Compound & Space group & Case & expt. & Theory & Remark & Computed band gap [eV] \\
\hline
Au$_3$TeO$_3$F$_3$ & R3 & - & - & HSE06 & - & 0.0 \\
V-Mn-Al compound V$_2$Mn$_3$Al & P4/mmm & - & - & r2SCAN & doubtful & 0.0 \\
ruthenium gallium chloride RuGaCl$_6$ & R$\bar{3}$ & - & - & r2SCAN & - & 0.3 \\
Na$_2$Zn$_2$AsP & P$\bar{4}$m2 & - & - & HSEsol & - & 1.0 \\
C$_{10}$H$_8$Br$_2$F$_2$Sb$_2$Pt & P$\bar{1}$ & (100) plane strained biaxially by +2% & - & r2SCAN+D3(BJ) & - & 0.4 \\
barium zinc antimonide BaZnSb$_2$ & P4/nmm & - & - & LDA & - & 0.0 \\
Fe-Co compound Fe$_6$Co & R$\bar{3}$m & pressurized to 4.5 GPa & - & PBEsol+DMFT & - & 0.0 \\
Zr4C2NO & P2/m & - & - & r2SCAN & - & 0.0 \\
tetradymite (Bi2STe2) & R-3m & - & band gap = 0.22 eV (polycrystal, from the Seebeck coefficient against temperature) & r2SCAN+rVV10 & - & 0.6 \\
BiSeBr & P3m1 & - & BiSeBr (Pnma): optical gap = 1.54 eV (light polarised E perpendicular to c) & HSEsol & - & 1.8 \\
In$_3$BN$_2$P$_2$ & P3m1 & - & - & PBEsol & - & 0.0 \\
nickel silicide Ni$_5$Si & Cmmm & ferromagnetic configuration & - & LDA (VWN) & - & 0.0 \\
CaZn2O3 & Immm & - & - & B3LYP & - & 3.4 \\
Ni-Au-In compound NiAu$_2$In$_3$ & P3m1 & - & - & WC & - & 0.0 \\
NdRh2Cd & Pmma & - & - & HSE06 & 4f levels left out & 0.0 \\
C3S2 & Cmce & - & - & r2SCAN+D3(BJ) & - & 2.0 \\
Co-Cu-Al compound CoCu$_2$Al$_4$ & C2/m & (001) plane strained biaxially by +3% & - & HSE06 & - & 0.0 \\
zirconium titanium palladium silicide ZrTiPd$_2$Si$_2$ & P$\bar{4}$m2 & - & - & HSE06 & - & 1.1 \\
C$_{18}$H$_{10}$Cl$_2$ & P$\bar{1}$ & pressurized to 4 GPa & - & GW (G0W0 from PBE) & - & 2.0 \\
InAl$_3$Sb$_3$As & P3m1 & - & - & HSE06 & - & 0.3 \\
face-centered cubic argon & - & - & band gap = 14.16 eV (solid, 4.2 K, exciton absorption series limit) & HSE06+D3 & - & 10.2 \\
lead cadmium tin sulfide PbCdSn$_4$S$_6$ & P2/m & pressurized to 2 GPa & - & optPBE-vdW & - & 0.0 \\
GeSbTe$_3$ & R3m & +4.5% (0001) biaxial strain, out-of-plane dimension fixed & - & r2SCAN+rVV10 & - & 0.0 \\
barium platinum silicide BaPtSi$_3$ & I4mm & - & band gap = 0 eV (BaNiSn3 type, a metal, no gap) & r2SCAN & - & 0.0 \\